Simulation summary

| Crystal | Symmetry | System | Method | Remark | Result | experiment |
|---|---|---|---|---|---|---|
| Au₂In₃Sb | R3m, No. 160 | - | DFT (PBEsol) | - | a 4.643 Å; c 23.08 Å | - |
| ZnAlGaP₂I₂ | - | two-dimensional (2D) nanosheet | DFT (PBE) | doubtful | conduction band minimum below the vacuum level 3.55 eV | - |
| Mg₂CdZn₃Te₆ | P3m1, No. 156 | neutral interstitial O atom, 36-atom cell, from the pure elements | MACE-MPA-0+D3(BJ) (machine-learned potential) | - | energy of formation -2.38 eV | - |
| 2H-ZnSe (101̄0) | - | 7.0 Å film | DFT (PBE) | - | theoretical electronic band gap 1.82 eV | bulk ZnSe (P63mc): band gap 2.87 eV (single crystal, 15 K, optical transmission) |
| SnSi₂O₆ | C2, No. 5 | Al-on-Sn substitution, 1 in 4 | DFT (PBE) | - | a 9.368 Å; b 4.973 Å; c 5.744 Å; average distance from the impurity site to the 4 nearest atoms 1.758 Å; change in average atomic volume -0.138 % | - |
| ScGe₂SbTe₅ | P3m1, No. 156 | neutral Te-site vacancy (next to 6 Ge), 36-atom cell | HSE06 hybrid DFT | - | theoretical largest spacing between adjacent energy levels near the Fermi level 0.502 eV; theoretical E_gap (HOMO-LUMO) 0.502 eV | - |
| ordered Hf₀.₈Ti₀.₂C (100) | C2/m, No. 12 | 13.9 Å film | DFT (PBEsol) | - | E_vac − E_F 3.79 eV | - |
| Mn₃Sn (0001) | P6₃/mmc, No. 194 | 6.5 Å film | DFT-LDA | - | E_vac − E_F 4.50 eV | - |
| ordered W₀.₅Mo₀.₅S₂ | Cm, No. 8 | - | HSE06 hybrid DFT | - | theoretical smallest direct gap 2.188 eV | W0.5Mo0.5S2 (alloy, P63/mmc): smallest direct gap 1.85 eV (photoluminescence) |
| MgAl3 | P63/mmc | - | r2SCAN meta-GGA | - | atomic volume 17.2 Å3/atom | - |
| ZnWO4 | P2/c | (001) surface, 12.3 Å film | HSE06@PBE | - | conduction band minimum below the vacuum level 4.38 eV | - |
| ordered Cd₀.₇₅Zn₀.₂₅Se | P4̄3m, No. 215 | As-on-Se substitution, 1 in 16 | vdW-DF-C09 | doubtful: it includes the strain energy of another functional's geometry | substitutional energy 2.00 eV | - |